Computed values

SnHgSe2 (space group Cm), sheet, 2 layers by PBE+D3 => calculated lowest direct bandgap 1.074 eV
rhombohedral Bi2GeTe4 (space group R-3m) by r²SCAN+rVV10 => calculated lowest direct bandgap 0.874 eV [measured: band gap = 0.2 eV]
CaMg2Sb2 (space group P-3m1) by HSE06@PBE => calculated lowest direct bandgap 1.991 eV
Pb4SnSe5 (space group R-3m) by DFT (PBE) (remark: doubtful: the gap is so narrow that the bands may be crossed or inverted) => calculated lowest direct bandgap 0.038 eV
monoclinic ordered MoSSe0.5Te0.5 (space group Cm), 2D sheet, 2 layers by DFT (LDA) => calculated lowest direct bandgap 0.651 eV
monoclinic ordered W0.5Mo0.5S0.5Te1.5 (space group C2/m), 2D sheet, 1 layer by hybrid DFT (HSE06) => calculated lowest direct bandgap 1.538 eV
tetragonal BS4V (space group I-4), (100) surface, 5.1 Å film by hybrid DFT (HSE06) => calculated lowest direct bandgap 1.596 eV
InGaS2 (space group P-3m1), sheet, 3 layers by r²SCAN+D3(BJ) => calculated lowest direct bandgap 1.807 eV
4H-SnS2 (space group P63mc), sheet, 1 layer by HSE06@PBE => calculated lowest direct bandgap 2.658 eV [measured: bulk SnS2 (CdI2 type (C6), P-3m1): smallest direct gap = 2.88 eV (direct transition, optical absorption)]
orthorhombic SbZn (space group Pbca), (001) surface, 8.1 Å film by HSE06@PBE => calculated lowest direct bandgap 1.178 eV
Cs2O (space group R-3m), (11-20) surface, 10.7 Å film by PBE+D3(BJ) => calculated lowest direct bandgap 0.578 eV [measured: bulk Cs2O (R-3m): smallest direct gap = 2.2 eV (powder, 4.2 K, optical absorption)]
trigonal ordered AlAs0.5Sb0.5 (space group P3m1), (11-20) surface, 6.3 Å film by HSE06@PBE => calculated lowest direct bandgap 1.465 eV
AlP, (110) film, about 8 Å thick, with Sb for the outermost P by hybrid DFT (HSE06) => calculated lowest direct bandgap 1.071 eV
trigonal H2O6P2Zr (space group P-3m1), 2D sheet, 2 layers by DFT (LDA) => calculated lowest direct bandgap 4.253 eV
tetragonal ordered PbS0.5Se0.5 (space group P4/mmm), (110) surface, 9.0 Å film by DFT (LDA) => calculated lowest direct bandgap 0.588 eV [measured: bulk PbS0.5Se0.5 (alloy, Fm-3m): band gap = 0.33 eV (300 K)]
2H-MoTe2 by HSE06@PBE => calculated lowest direct bandgap 1.447 eV [measured: smallest direct gap = 1.06 eV (spectroscopic ellipsometry)]
Li5AlO4 (space group Pmmn), (010) surface, 6.4 Å film by PBE0@PBE => calculated lowest direct bandgap 5.283 eV
2H-AgCoO2, (11-20) surface, 4.3 Å film by HSEsol => calculated lowest direct bandgap 1.403 eV
ZnO (space group P42/mnm), (100) surface, 5.5 Å film by HSE06@PBE (remark: doubtful: differences from other cells or methods may come from unequal k-meshes, smearings or other settings) => calculated lowest direct bandgap 3.243 eV [measured: bulk ZnO (P63mc): band gap = 3.37 eV (powder, 10 K, photoluminescence)]
m-HfO2 by DFT (PBEsol) => calculated lowest direct bandgap 4.119 eV [measured: smallest direct gap = 5.61 eV (monoclinic, powder, 300 K, diffuse reflectance)]
W3MoS8 (space group Cm), sheet, 1 layer by DFT (LDA) => calculated lowest direct bandgap 1.814 eV [measured: Mo0.25W0.75S2 (alloy, P63/mmc): band gap = 2.27 eV (1 layer, 300 K, scanning tunnelling spectroscopy)]
stishovite (O2Si), (100) surface, 10.5 Å film by HSE06@PBE => calculated lowest direct bandgap 6.548 eV [measured: bulk O2Si (P42/mnm): optical gap = 8.75 eV (single crystal, 290 K, optical absorption threshold)]
vacancy-ordered double perovskite Cs2SnCl6 (space group Fm-3m) by HSE06@PBE => calculated lowest direct bandgap 3.989 eV [measured: band gap = 3.9 eV (vacancy-ordered double perovskite)]
ZrSnSSe3 (space group Cm) by HSE06@PBE => calculated lowest direct bandgap 1.476 eV
KAgBr2 (space group P-3m1), (10-10) surface, 11.0 Å film by HSE06@PBE => calculated lowest direct bandgap 3.507 eV
orthorhombic CaCl2 (space group Pnnm), (010) surface, 9.7 Å film by HSE06@PBE => calculated lowest direct bandgap 6.790 eV [measured: bulk CaCl2 (Pnnm): band gap = 10.5 eV (single crystal, XPS and quantum yield)]
3C-CSi, (110) surface, 7.8 Å film, hydrogen-capped by HSE06@PBE => calculated lowest direct bandgap 3.147 eV [measured: bulk CSi (3C, F-43m): smallest direct gap = 6.0 eV (298 K)]
trigonal GeSi5 (space group P3m1), (11-20) surface, 5.9 Å film, hydrogen-capped by DFT (PBE) => calculated lowest direct bandgap 1.508 eV
In6SbAs2P3 (space group P31m), (10-10) surface, 6.5 Å film by revPBE+D3(BJ) => calculated lowest direct bandgap 1.354 eV
AlH3 (space group R-3c), (11-20) surface, 9.0 Å film by HSE06@PBE => calculated lowest direct bandgap 3.373 eV [measured: bulk AlH3 (R-3c): optical gap = 3.72 eV (powder, UV-vis diffuse reflectance absorption edge)]
alpha-Ga2O3 (space group R-3c), (10-11) surface, 6.2 Å film by HSE06@PBE => calculated lowest direct bandgap 4.446 eV [measured: bulk Ga2O3 (α (corundum), R-3c): smallest direct gap = 5.3 eV]
ScBi2SbTe6 (space group Cm) by hybrid DFT (HSE06) => calculated lowest direct bandgap 1.096 eV